orthorhombic sodium ferrite (Pna2_1, orthorhombic) by revPBE+D3 → lattice constant a 5.667 Å, lattice constant b 7.083 Å, cell parameter along the c axis 5.419 Å; vs measured: a = 5.672, b = 7.136, c = 5.377 Å (diffraction, on the paper's own axes)
wolframite nickel(II) tungstate by LAK → lattice constant a 4.629 Å, lattice constant b 5.726 Å, cell parameter along the c axis 4.945 Å, β 89.93 °; vs measured: a = 4.599, b = 5.661, c = 4.907 Å (powder, on the paper's own axes)